Calculated properties

Within r2SCAN, the Sc2Au(010) surface (space group Pnma, no. 62) is found to have a work function of 3.63 eV.

The (130) surface of KBi5Nb4O18 (space group Cm) was studied in r2SCAN, where its surface energy equals 0.84 J/m².

Within r2SCAN+rVV10, the La3ZrO(111) surface (space group Pm-3m, no. 221) is found to have a work function of 3.41 eV.

Hf3Co8Cu (space group R3m, no. 160) was studied in r2SCAN, where its density equals 11.28 g/cm³, its energy above competing phases equals 38 meV/atom, its cohesive energy equals 5.27 eV/atom and its states at Fermi level equals 0.94 per eV per atom.

Within r2SCAN, La2FeC (space group Immm) is found to have a formation energy of -0.16 eV per atom.

the Heusler Ni2ZrGa(110) surface (space group Fm-3m, no. 225) was studied in the study of adsorption in HSE06+D4 (starting from r2SCAN's structures), where its adsorption energy of O by HSE06+D4 equals -2.13 eV, its adsorption energy of N by HSE06+D4 equals -2.11 eV and its adsorption energy of N less that of O by HSE06+D4 equals 0.02 eV.

SrCu2GeSe4 (space group Ama2, no. 40) was studied in HSE06, where its calculated least direct gap equals 1.85 eV and its calculated band gap with spin-orbit coupling equals 1.69 eV.

A B interstitial defect (B_i) in Hf4N5 (space group I4/m, no. 87) was studied in r2SCAN, where its binding energy of one added B atom equals -1.60 eV, its volume that one added B atom takes up equals -1.9 Å³ and its change of the cell's net moment with one B atom added equals 0.00 μB.

Mn3Co4Ge (space group P4/mmm) was studied in r2SCAN, where its volume equals 11.5 Å³ per atom.

Within r2SCAN, Ca3Pd4Si4 (space group Immm, no. 71) is found to have a magnetic moment of 0.00 μB per atom.

Mg2HgCd2Se5 (space group I-4m2, no. 119) was studied in r2SCAN+rVV10, where its calculated least direct gap equals 1.10 eV.

Ba6Zn2O (space group P21/c, no. 14) was studied in r2SCAN+rVV10 (remark: the magnetic order is undecided), where its largest atomic moment equals 0.12 μB, its magnetisation equals 0.01 T and its size of the spin polarisation at Fermi level equals 4 %.

Cu2CdGeTeS3 (space group Cm, no. 8) was studied in HSE06, where its calculated least direct gap equals 1.26 eV, its calculated band gap with spin-orbit coupling equals 1.23 eV, its density equals 5.04 g/cm³ and its energy above competing phases equals 32 meV/atom.

HoTe3 (space group Cmcm, no. 63) was studied in r2SCAN+D4, where its volume equals 29.8 Å³ per atom. As measured, HoTe3 (Cmcm) has a volume of 29.07 Å³/atom (300 K, diffraction).

Within r2SCAN+rVV10, Cd2SiCAs4 (space group I-4, no. 82) is found to have a bulk modulus of 79 GPa.

Within LDA, HfTa3C2 (space group P-3m1, no. 164) is found to have a bulk modulus of 239 GPa.